Calculated properties

Formula	Symmetry	Functional	Bulk modulus K [GPa]	lab value
Zn5S2Se2Te	R3m	DFT-PBEsol	65	-
monoclinic CdMnCl2	C2/m	DFT-r2SCAN	11	-
rhombohedral MgBaC2O6	R-3	MACE-MPA-0+D3(BJ) (machine-learned potential)	70	MgBaC2O6 (R-3c): bulk modulus = 66.2 GPa (single crystal, single-crystal X-ray diffraction in a diamond-anvil cell)
Hf3Ag2AuZn6	Immm	PET-OMat-S (machine-learned potential)	109	-
Ag2ZrCl6	R-3	PET-MAD-S 1.6+D3(BJ) (machine-learned potential)	21	-
orthorhombic Ti2HfN2	Immm	DFT-PBEsol	214	-
tetragonal In4GaP2As3	I-4m2	PET-MAD-S 1.6 (machine-learned potential)	61	-
Cs3RbTe2	P-4m2	DFT (LDA)	14	-
hexagonal Al5NiY3	P-62m	DFT-PBEsol	87	-
RuAl5	P-3m1	DFT-PBEsol	106	-
orthorhombic SnCuAg	Imm2	DFT-PBEsol	98	-
orthorhombic In5P3S3	Pmm2	PET-OMat-S (machine-learned potential)	35	-
orthorhombic Hg3SSeTe	Imm2	Stillinger-Weber (force field)	51	-
monoclinic Zn2Be2TeS3	Pm	SevenNet-l3i5+D3(BJ) (machine-learned potential)	71	-
tetragonal PtBaNa2O4	I-4m2	DFT-HSE06	66	-
LuCuOS	Cmme	SevenNet-0 (machine-learned potential)	97	-
cubic ZnCo4Sc	F-43m	PET-OMat-S (machine-learned potential)	130	-
rhombohedral CoLuF6	R-3	PET-OMat-S (machine-learned potential)	21	-
cubic Li12SbAs3	Pm-3m	DFT-PBEsol	39	-
hexagonal LuRbO2	P63/mmc	MACE-MPA-0 (machine-learned potential)	83	-
Rb2MgCdAs2	P-4m2	PET-OMAD-S (machine-learned potential)	25	-
monoclinic PbAgCl3	Pm	DFT-PBEsol	18	-
tetragonal InGaAsBi	P-4m2	DFT-PBEsol	48	-
PdAuCuIn	Pmmm	DFT-PBEsol	154	-
tetragonal ZnHg3Se4	I-42m	GAM	36	-
monoclinic NiMo	P21/m	EAM (force field)	132	-
monoclinic AgCu3Ni	Cm	PET-OMat-S (machine-learned potential)	141	-
hexagonal TiHf2N	P63/mmc	MACE-MPA-0 (machine-learned potential)	169	-
cubic Sn3Au4Sc4Ge	P-43m	PET-OMat-S (machine-learned potential)	90	-
monoclinic AgBS2	C2/m	DFT-PBEsol	55	-
La2SnSe4	C2/m	DFT-PBEsol	38	-
tetragonal Pt2Sc3Mg	P4/mmm	DFT-PBEsol	91	-